ZrPt5Co2 in I4/mmm by r²SCAN => bulk modulus 226 GPa
rhombohedral In2CoNiBi2 in R3m, rhombohedral by MACE-MPA-0 (machine-learned potential) => bulk modulus 65 GPa
face-centered cubic ruthenium by GFN1-xTB (tight binding) => bulk modulus 216 GPa [measured: Ru (hcp, P63/mmc): bulk modulus = 348 GPa (powder, 300 K, diamond-anvil cell x-ray diffraction)]
tetragonal NaAlSiO4 in I-4, tetragonal, constrained to the AgAlSiO4 lattice by SevenNet-0+D3(BJ) (machine-learned potential) => bulk modulus 54 GPa [measured: unstrained NaAlSiO4 (calcium ferrite type, Pnma): bulk modulus = 220 GPa]
Ga2Se2S in R3m by rev-vdW-DF2 (remark: doubtful: the cells may differ in a second way, such as a distortion that only some of them made, so their differences needn't come from the stated change) => bulk modulus 39 GPa
tetragonal MgTaCoAu in P4mm, tetragonal by PET-OMat-S (machine-learned potential) => bulk modulus 85 GPa
TiWN in P4/nmm by HSE06 => bulk modulus 288 GPa
La2Ir4GaSn3 in P-4m2 by PBEsol => bulk modulus 141 GPa
LaLu2O4 in Cmcm by SevenNet-0 (machine-learned potential) => bulk modulus 128 GPa
triclinic LiHg2TlTe4 in P1, triclinic by PET-OMAD-S (machine-learned potential) => bulk modulus 29 GPa
rhombohedral In2S2Se in R-3m, rhombohedral, constrained to the Sb2S2Se lattice by rev-vdW-DF2 => bulk modulus 20 GPa
monoclinic ZnPb2SnS4 in C2/m, monoclinic by PBEsol => bulk modulus 51 GPa
tetragonal BaCaAg2Te2F2 in P4mm, tetragonal by PET-MAD-S 1.6 (machine-learned potential) => bulk modulus 51 GPa
rhombohedral HfZrAl2N4 in R3m, rhombohedral by PET-OMat-S (machine-learned potential) => bulk modulus 234 GPa
Li2TiI6 in P-31m by PET-OMAD-S+D3(BJ) (machine-learned potential) => bulk modulus 23 GPa
orthorhombic Ag2FeGeSe4 in Pmn21, orthorhombic by PET-OMat-S (machine-learned potential) (remark: not the ground state) => bulk modulus 48 GPa
ZrTiNi2Si2 in P-4m2 by PBEsol => bulk modulus 164 GPa
triclinic C6H14Fe2N4O4Te2 in P-1, triclinic by rVV10 => bulk modulus 12 GPa
ZnSnO3 in Amm2 by SevenNet-0 (machine-learned potential) => bulk modulus 79 GPa
tetragonal LaPd6Pb in P4/mmm, tetragonal by r²SCAN => bulk modulus 130 GPa
tetragonal Sc3Cu2Cd in P4/mmm, tetragonal by r²SCAN => bulk modulus 86 GPa
rhombohedral CaCo3SiGe3O12 in R-3, rhombohedral by PET-OMat-S (machine-learned potential) => bulk modulus 194 GPa
Pd3Si in Pm-3m by MACE-MPA-0 (machine-learned potential) => bulk modulus 185 GPa
monoclinic CoRuNi2 in Pm, monoclinic by PET-OMat-S (machine-learned potential) => bulk modulus 195 GPa
tetragonal Sc2Ag in I4/mmm, tetragonal by MACE-MPA-0 (machine-learned potential) => bulk modulus 54 GPa
orthorhombic ordered Ta0.5Nb0.5Co3 in Pmm2, orthorhombic by MACE-MPA-0 (machine-learned potential) => bulk modulus 220 GPa
tetragonal Ca2NiAu3Ga4 in P-4m2, tetragonal by PBEsol => bulk modulus 86 GPa
tetragonal VCo4Ga3 in P4/mmm, tetragonal by PET-OMat-S (machine-learned potential) => bulk modulus 170 GPa
monoclinic Co4PtNi3 in C2/m, monoclinic by MACE-MPA-0 (machine-learned potential) => bulk modulus 208 GPa
tetragonal CdCrSi4O10 in P4/ncc, tetragonal by HSE06 => bulk modulus 114 GPa
orthorhombic CsMg2Zn2As3 in Pmmm, orthorhombic by PET-MAD-S 1.6 (machine-learned potential) => bulk modulus 33 GPa
orthorhombic TaV2Ni6Zn3 in Cmmm, orthorhombic by PBEsol => bulk modulus 196 GPa